Computed values

formula & space group & lab value & functional & result \\
\hline
AgReO$_{4}$ (silver rhenium oxide) & No. 88 & density 7.05 g/cm³ (298 K) & hybrid DFT (HSE06) & computed least direct gap 4.25 eV; computed band gap with spin-orbit coupling 4.12 eV; density 6.65 g/cm³; energy above competing phases -146 meV/atom \\
TiO$_{2}$ (titanium oxide) & No. 227 & TiO2 (anatase, I41/amd): smallest direct gap 3.5 eV & DFT (r2SCAN) & computed least direct gap 2.23 eV \\
PSeS & No. 43 & - & hybrid DFT (HSE06) & computed least direct gap 2.20 eV \\
Cs$_{3}$AuPb$_{2}$Ge$_{2}$ (cesium gold lead germanide) & No. 59 & - & hybrid DFT (HSE06) & computed least direct gap 1.12 eV \\
NaCuBe$_{2}$As$_{2}$ (sodium copper beryllium arsenide) & No. 129 & - & HSEsol & computed least direct gap 1.72 eV; density 4.58 g/cm³; energy above competing phases 22 meV/atom \\
Hg3Te2At2 & I213 & - & hybrid DFT (HSE06) & computed least direct gap 2.12 eV \\
KBi(SeO$_{4}$)$_{2}$ & No. 148 & - & hybrid DFT (HSE06) & computed least direct gap 4.88 eV \\
Se$_{6}$Br$_{3}$Cl & No. 1 & - & hybrid DFT (HSE06) & computed least direct gap 1.68 eV \\
Rb$_{2}$MgI$_{4}$ (rubidium magnesium iodide) & No. 139 & - & hybrid DFT (HSE06) & computed least direct gap 3.81 eV \\
NbSeBr & No. 115 & - & hybrid DFT (HSE06) & computed least direct gap 0.70 eV \\
K$_{2}$CuMnF$_{6}$ (potassium copper manganese fluoride) & No. 139 & - & hybrid DFT (HSE06) & computed least direct gap 1.30 eV \\
huntite-type GdAl$_{3}$(BO$_{3}$)$_{4}$ & - & optical gap 7.08 eV (UV transmission cut-off edge) & DFT (r2SCAN) & computed least direct gap 4.50 eV \\